First-principles data

r²SCAN predicts that NaSb in P21/c (-0.8% biaxial strain in the (100) plane) has a lattice constant a of 6.806 Å, a lattice constant b of 6.285 Å, a lattice constant c of 12.38 Å, a density of 4.075 g/cm³, a mean distance to the nearest neighbour of 3.039 Å and a shortest distance from Na to its first shell of neighbours of 3.218 Å. Experiment gives NaSb (P21/c) a = 6.8, b = 6.34, c = 12.48 Å (experimental cell quoted from Crystal Structures 1, on the paper's own axes). Experiment gives unstrained NaSb (monoclinic, P21/c) a density of 4.03 g/cm³ (calculated density). PBE+D3(BJ) predicts that SnSSe in R3m has a density of 5.561 g/cm³, a mean distance to the nearest neighbour of 2.699 Å, a lattice constant a of 3.701 Å, a lattice constant c of 17.35 Å and a mean distance from the Sn site to its 6 nearest neighbours of 2.711 Å. GGA-PBEsol gives AlO2Se2Ta in Cmmm a formation energy of -1.5 eV/atom. GGA-PBE predicts that ZrFeAl in Amm2 has a lattice constant a of 8.372 Å, a lattice constant b of 5.160 Å and a lattice constant c of 8.833 Å.